First-principles data

| crystal | space group | system | observed | method | remark | electron affinity [eV] |
|---|---|---|---|---|---|---|
| orthorhombic GeS | Pnma | sheet, 1 layer | GeS (Pnma): electron affinity = 4.11 eV (photoemission ionisation energy minus band gap) | LDA | - | 3.7 |
| GaAl2P3 | Cc | (010) slab, 11.7 Å film | - | PBE+D3(BJ) | - | 4.4 |
| InSbTe3 | R3m | free-standing 2D crystal, 1 layer | - | PBEsol+D3(BJ) | doubtful | 5.0 |
| ZrTiO4 | C2/m | (100) surface, 10.3 Å film | - | GGA-PBE | - | 4.0 |